Calculated properties

compound; space group; case; functional; remark; result; observed
YHF; F-43m; at 8 GPa; MACE-MPA-0 (machine-learned potential); -; wavenumber of the lowest-lying optical phonon at the Brillouin zone centre (negative if imaginary) 222.0 1/cm; -
monoclinic Al6Se7; P2_1/m, monoclinic; -1% biaxial strain in the (100) plane; GGA-PBE; -; "E(ε) − E(0) 1.396 meV per atom; avg. in-plane stress (+ = tension) -0.973 GPa"; -
orthorhombic AlBN2; Amm2, orthorhombic; -; PET-OMAD-S (machine-learned potential); doubtful: it includes the strain energy of another functional's geometry; E_form -0.9 eV atom⁻¹; -
ordered W0.5Mo0.5S2; -; two-dimensional crystal, +1% biaxial strain in its plane; HSE06; -; calculated energy band gap 2.1 eV; -
chalcopyrite LiInTe2; I-42d; -; GGA-PBEsol; -; orientationally averaged effective hole mass (harmonic average) 0.336 m_0; -
MgO; Fm-3m; -; r²SCAN; -; "VRH Poisson's ratio 0.182; polycrystalline longitudinal sound velocity 9.901 km s⁻¹; polycrystalline shear wave velocity 6.173 km s⁻¹; elastic Debye temperature θD 965.4 K"; Poisson's ratio = 0.185 (rock salt, 300 K, Hill average of single-crystal constants, ultrasonic pulse), longitudinal speed of sound = 9.71 km/s (rock salt, polycrystal), transverse speed of sound = 6.041 km/s, Debye temperature = 946 K (calorimetric, low-temperature limit)
tetragonal Hf2O8TiZr; P-42m, tetragonal; -2.4% biaxial strain in the (001) plane; GGA-PBEsol; -; electron band mass 2.11 m_0; -
tetragonal O2SrTeZr; P4/mmm, tetragonal; -; GGA-PBEsol; -; average volume per atom 21 A^3/atom; -
rhombohedral C2Si3; R3m, rhombohedral; -; rev-vdW-DF2; -; average volume per atom 12 A^3/atom; -
monoclinic SeTeW; Pm, monoclinic; -1% biaxial strain in the (001) plane; r²SCAN; -; D(E) averaged from about 0.4 eV below to about 0.4 eV above EF 0.237 states/eV per atom; -
tetragonal GeNbSb; P4/nmm, tetragonal; +1.5% uniaxial strain along [110]; AM05; -; D(E) averaged from about 0.2 eV below to about 0.2 eV above EF 0.278 states/eV per atom; -
Bi4PO4I; C2/m; +2% biaxial strain in the (010) plane; GGA-PBEsol; -; "E(ε) − E(0) 4.570 meV per atom; avg. in-plane stress (+ = tension) 1.933 GPa"; -
trigonal ordered W0.5Mo0.5N; P3m1, trigonal; +1% biaxial strain in the (0001) plane; GGA-PBEsol; -; calculated energy band gap 0.0 eV; -
delta-molybdenum mononitride; P6_3mc, hexagonal; +0.75% biaxial strain in the (0001) plane; LDA; -; average volume per atom 10 A^3/atom; unstrained MoN (P63mc): volume = 10.01 Å³/atom (diffraction)
monoclinic GePdPt3Si3; Pm, monoclinic; -3% biaxial strain in the (010) plane; GGA-PBE; -; "longest Ge–X distance (X = first-shell neighbor) 2.942 angstrom; relative change in the (010) interplanar spacing 3.719 %"; -
orthorhombic CBTSe (BaCu2SnSe4); Ama2, orthorhombic; -2.4% biaxial strain in the (100) plane; GGA-PBE; -; longest Se–X distance (X = first-shell neighbor) 2.610 angstrom; -